Computed values

AM05 gives Sr2MnCoO6 (space group P4/mmm) a density of states within about 0.2 eV of the Fermi level of 0.578 states/eV per atom, a spin polarisation near the Fermi level of 17.28 % and a largest spin moment on one atom of 2.278 μB.

PBE gives Hf2TaC3 (space group I4/mmm) a density of states within about 0.2 eV of the Fermi level of 0.220 states/eV per atom, a shear modulus (Hill average) of 205.8 GPa, a Young's modulus (Hill average) of 491.7 GPa, an elastic constant C11 of 531.7 GPa, an elastic constant C12 of 157.2 GPa and an elastic constant C13 of 111.5 GPa.

PW91 gives RuIr (space group P4/mmm) (+1.5% biaxial strain in the (001) plane) a density of states within about 0.2 eV of the Fermi level of 0.991 states/eV per atom, a mean Fermi velocity of 6.507 10⁵ m/s, an energy relative to the unstrained cell of 11.11 meV/atom and a mean in-plane stress, positive in tension of 8.398 GPa.

PBEsol gives Al4NAs2Sb (space group Pmm2) a density of states within about 0.2 eV of the Fermi level of 0.073 states/eV per atom.

TPSS gives MoN (space group P63mc) (remark: doubtful) a density of states within about 0.2 eV of the Fermi level of 0.705 states/eV per atom and a mean Fermi velocity of 3.747 10⁵ m/s.

PBEsol gives elemental ruthenium (shear strain of +3.38% between the [0001] and [1-100] directions) a density of states within about 0.2 eV of the Fermi level of 0.786 states/eV per atom, a mean Fermi velocity of 6.913 10⁵ m/s, an energy relative to the unstrained cell of 9.610 meV/atom and a shear stress of 6.835 GPa.

rev-vdW-DF2 gives IrCu2Al6 (space group I4/mmm) (at p = 3 GPa) a density of states within about 0.2 eV of the Fermi level of 0.325 states/eV per atom.

PBEsol gives Ag2Cu3AuSn2 (space group Pm) (at the lattice parameters of Ag2Cu3NiSn2) a density of states within about 0.2 eV of the Fermi level of 0.243 states/eV per atom.

r2SCAN+rVV10 gives Ag4In (space group P-6m2) a density of states within about 0.2 eV of the Fermi level of 0.239 states/eV per atom.

PBEsol predicts that NiFe (space group P4/nmm) (-2% (110) biaxial strain) has a density of states within about 0.2 eV of the Fermi level of 0.932 states/eV per atom, a mean Fermi velocity of 2.941 10⁵ m/s, a spin polarisation near the Fermi level of -39.36 % and a largest spin moment on one atom of 2.515 μB. As measured, unstrained Fe0.5Ni0.5 (alloy, Fm-3m) has an ordered moment of 2.6 μB (for Fe, neutron diffraction and magnetometry).

PBEsol predicts that trimolybdenum silicide (space group Fm-3m) (at the lattice parameters of Fe3Si) has a density of states within about 0.2 eV of the Fermi level of 0.481 states/eV per atom and a mean Fermi velocity of 6.213 10⁵ m/s.

MS2 gives PbTaCSn (space group R3m) a density of states within about 0.2 eV of the Fermi level of 0.494 states/eV per atom and a mean Fermi velocity of 6.421 10⁵ m/s.

PBEsol gives InGaNSb (space group Pmc2_1) (uniaxial [001] strain of +2%) a density of states within about 0.2 eV of the Fermi level of 0.132 states/eV per atom, an energy relative to the unstrained cell of 3.093 meV/atom and a uniaxial stress, positive in tension of 2.372 GPa.

r2SCAN+D4 predicts that Cu2MgSiO4 (space group P-3m1) (at 9 GPa) (remark: doubtful) has a density of states within about 0.2 eV of the Fermi level of 0.248 states/eV per atom.

PBE predicts that ordered Ge0.125Si0.875 (space group R3) (-0.5% (0001) biaxial strain) (remark: doubtful) has a density of states within about 0.2 eV of the Fermi level of 0.108 states/eV per atom.

r2SCAN gives SrPdGa3 (space group Cmcm) (+1% uniaxial strain along [100]) a density of states within about 0.2 eV of the Fermi level of 0.277 states/eV per atom, an energy relative to the unstrained cell of 0.570 meV/atom and a uniaxial stress, positive in tension of 0.881 GPa.

PBEsol gives PtAg3 (space group Pm-3m) (remark: doubtful) a density of states within about 0.2 eV of the Fermi level of 0.296 states/eV per atom.

LDA gives PtNi3Si4 (space group Pm) (at p = 7.5 GPa) a density of states within about 0.2 eV of the Fermi level of 0.253 states/eV per atom.

rev-vdW-DF2 predicts that Ge2SiC (space group P3m1) (at p = 0.5 GPa) has a density of states within about 0.2 eV of the Fermi level of 0.422 states/eV per atom and a mean Fermi velocity of 6.158 10⁵ m/s.

PBE gives IrNi3Ge2Si2 (space group Pm) ((001) biaxial strain, ε∥ = +3%, ε⊥ = 0) a density of states within about 0.2 eV of the Fermi level of 0.331 states/eV per atom, an energy relative to the unstrained cell of 26.55 meV/atom and a mean in-plane stress, positive in tension of 9.598 GPa.

WC gives a 2D sheet of NbWS4 a density of states within about 0.2 eV of the Fermi level of 0.450 states/eV per atom.

r2SCAN predicts that cubic perovskite CaFeO3 (space group Pm-3m) has a density of states within about 0.2 eV of the Fermi level of 0.178 states/eV per atom, a spin polarisation near the Fermi level of -11.65 % and a largest spin moment on one atom of 3.161 μB. In the lab, CaFeO3 (Pnma) shows an ordered moment of 3.5 μB (for Fe, the larger of two Fe moments, in a spiral model, at 15 K, by neutron diffraction, on a powder).

rSCAN gives elemental manganese (space group Im-3m) a density of states within about 0.2 eV of the Fermi level of 1.854 states/eV per atom and a mean Fermi velocity of 3.598 10⁵ m/s.

PBE gives Li2Al4PtNi (space group R-3m) a density of states within about 0.2 eV of the Fermi level of 0.249 states/eV per atom.